Calculated properties

1. Sr4PBiO (I4mm, tetragonal): r²SCAN+D3(BJ) (remark: doubtful) mh* (harmonic average over directions) 0.361 m_0
2. K4ZnSb2 (R-3m, rhombohedral), -2% biaxial strain parallel to (10-10): hybrid DFT (HSE06) atomic volume 42.3 Å3/atom
3. RbSrCO3F (P-6m2, hexagonal), +2% biaxial strain parallel to (10-10): r²SCAN+D3(BJ)-ATM atomic volume 16.9 Å3/atom [observed: unstrained RbSrCO3F (P-6m2): volume 16.65 Å³/atom (293 K, diffraction)]
4. Mn2PtGe (P4/mmm, tetragonal): HSE12 C13 103.1 GPa, C33 178.8 GPa, C44 63.45 GPa, largest atomic spin magnetic moment 4.391 μB, Voigt-Reuss-Hill Poisson ratio ν_VRH 0.319, isotropic aggregate VP 4.165 km s⁻¹
5. Ga3AlAs2Sb2 (P3m1, trigonal): hybrid DFT (HSE06) (remark: doubtful: the gap is so narrow that the bands may be inverted) average electron effective mass 0.05 m_0
6. Sc2HfCu (P4/mmm, tetragonal), under uniaxial strain of +1% in the [001] direction: BEEF-vdW electronic density of states near the Fermi level (within about 0.2 eV) 1.112 states/eV per atom, mean carrier speed at the Fermi energy 2.579 10⁵ m/s, strain energy per atom 0.473 meV/atom, stress along the uniaxial loading direction (positive for tension) 0.775 GPa
7. MgZnS2 (P3m1, trigonal), under uniaxial strain of +2% in the [1-100] direction: DFT (r2SCAN) (remark: without LO-TO splitting) highest optical phonon frequency at Γ 366 cm⁻¹
8. Co3RhSi8 (P422): hybrid DFT (HSE06) atomic volume 12.3 Å3/atom